Q: What does DFT (r2SCAN) give for K3Ca2U3S8 (R-3m)?
A: The volume is 26.1 Å³/atom.

Q: What does DFT (r2SCAN) give for Cu3 F2 Mn2 O4 (C2/m, #12)?
A: The volume is 11.4 Å³/atom.

Q: What does DFT (r2SCAN) give for Ca2 Co2 Fe1 Ge5 (Ibam, #72)?
A: The volume is 16.5 Å³/atom.

Q: What does r2SCAN+U give for Cr1 Fe1 H2 O4 (P21, #4)?
A: The volume is 8.1 Å³/atom.

Q: What does r2SCAN+rVV10 give for Pb1 Te2 Tl2 (R-3m, #166)?
A: The volume is 34.9 Å³/atom.

Q: What does DFT (r2SCAN) give for Br6 Rb2 Zr1 (Fm-3m, #225)?
A: The volume is 34.7 Å³/atom.

Q: What does DFT (r2SCAN) give for lutetium tellurate (P212121, #19)?
A: The volume is 13.1 Å³/atom.

Task: estimate the r2SCAN+U result for Cs2 F5 Mn1 (P4/mmm, #123).
Answer: volume 21.7 Å³/atom

Q: What does DFT (r2SCAN) give for L12 NbZn3 (Pm-3m, #221)?
A: The volume is 14.8 Å³/atom.
In experiments on it, the volume is 15.22 Å³/atom (diffraction).

Q: What does DFT (r2SCAN) give for B2 RhGa (Pm-3m, #221)?
A: The volume is 13.5 Å³/atom.
In experiments on RhGa (Pm-3m), the volume is 13.55 Å³/atom (diffraction).

Task: estimate the r2SCAN+rVV10 result for Li1 P2 Se6 Ti1 (C2, #5).
Answer: volume 23.4 Å³/atom

Task: estimate the DFT (r2SCAN) result for Ba1 Ge1 H2 O4 (Fdd2, #43).
Answer: volume 13.0 Å³/atom